{"formula": "MnFeCo", "sg": "I4mm", "xc": "DFT (r2SCAN)", "net magnetization [μB per atom]": 2.4}
{"formula": "Mn6AgZnC2", "sg": "P4/mmm", "xc": "DFT-PBE", "net magnetization [μB per atom]": 1.5}
{"formula": "rhombohedral Sn2ZrRuO6 (tin zirconium ruthenium oxide)", "sg": "R3m, No. 160", "xc": "DFT-PBEsol", "net magnetization [μB per atom]": 0.2}
{"formula": "orthorhombic Ti2CoRuPt2Cu2", "sg": "Pmmm, No. 47", "case": "1 + 1 superlattice", "xc": "DFT-PBEsol", "net magnetization [μB per atom]": 0.0}
{"formula": "NiClBr", "case": "two-dimensional structure, two layers, turned 180°, Cl over Cl", "xc": "MS2", "net magnetization [μB per atom]": 0.7}
{"formula": "tetragonal CoRh intermetallic", "sg": "P4/mmm, No. 123", "case": "1 + 1 superlattice", "xc": "DFT-PBE", "net magnetization [μB per atom]": 1.0}
{"formula": "cubic TiFeSn intermetallic", "sg": "F-43m, No. 216", "xc": "DFT (LDA)", "net magnetization [μB per atom]": 0.4}
{"formula": "trigonal NiPd intermetallic", "sg": "P-3m1, No. 164", "case": "2 + 2 superlattice", "xc": "DFT-PBE", "remark": "doubtful", "net magnetization [μB per atom]": 0.5}
{"formula": "MnBi2Te4 (manganese bismuth telluride)", "case": "two-dimensional structure", "xc": "r²SCAN+rVV10", "net magnetization [μB per atom]": 0.7}
{"formula": "cubic Ni6FePt intermetallic", "sg": "Fm-3m, No. 225", "case": "1 + 1 superlattice", "xc": "DFT-PBE", "net magnetization [μB per atom]": 0.9}
{"formula": "trigonal NiCu intermetallic", "sg": "P-3m1, No. 164", "xc": "DFT (LDA)", "net magnetization [μB per atom]": 0.2}
{"formula": "tetragonal NiPtFe2 intermetallic", "sg": "P4/mmm, No. 123", "case": "3 + 3 superlattice", "xc": "DFT-PBE", "remark": "doubtful", "net magnetization [μB per atom]": 1.6}
{"formula": "orthorhombic FeCoPtNi intermetallic", "sg": "Pmmm, No. 47", "experiment": "Fe0.25Co0.25Ni0.25Pt0.25 (alloy, Fm-3m): saturation moment per atom = 1.464 μB (magnetization isotherm at 50 K)", "xc": "BLYP", "net magnetization [μB per atom]": 1.4}
{"formula": "Cu2Sb-type MnAlGe", "sg": "P4/nmm", "experiment": "net moment = 0.567 μB/atom (extrapolated to 0 K, by magnetisation measurements, on a single crystal)", "xc": "BLYP", "net magnetization [μB per atom]": 0.6}
{"formula": "tetragonal Mn2Co2SbAs", "sg": "P-4m2, No. 115", "case": "1 + 1 superlattice", "xc": "optB86b-vdW", "net magnetization [μB per atom]": 1.0}
{"formula": "TiCrCoNiSb2", "sg": "R3m", "case": "1 + 1 superlattice", "xc": "DFT (r2SCAN)", "net magnetization [μB per atom]": 0.5}
{"formula": "CoPtNi2", "sg": "P2/m", "xc": "DFT-PBEsol", "net magnetization [μB per atom]": 0.8}
{"formula": "orthorhombic TaVCo6 intermetallic", "sg": "Cmmm, No. 65", "case": "1 + 1 superlattice", "xc": "DFT-PBEsol", "net magnetization [μB per atom]": 0.5}
{"formula": "tetragonal FeCoPt intermetallic", "sg": "I4mm, No. 107", "xc": "DFT (r2SCAN)", "net magnetization [μB per atom]": 1.7}
{"formula": "RhNiCu", "sg": "P3m1", "xc": "DFT-PBE", "net magnetization [μB per atom]": 0.4}
{"formula": "monoclinic Co2AuZn intermetallic", "sg": "C2/m, No. 12", "xc": "DFT-PBE", "net magnetization [μB per atom]": 0.8}
{"formula": "orthorhombic Fe4CoNiPt2 intermetallic", "sg": "Pmmm, No. 47", "case": "2 + 2 superlattice", "xc": "DFT-PBEsol", "remark": "doubtful", "net magnetization [μB per atom]": 1.7}
{"formula": "trigonal MnSnNP", "sg": "P3m1, No. 156", "xc": "DFT-PBE", "net magnetization [μB per atom]": 0.5}
{"formula": "Pd2Fe2CoPtNi2", "sg": "Pmmm", "case": "1 + 1 superlattice", "xc": "DFT-PBEsol", "net magnetization [μB per atom]": 1.3}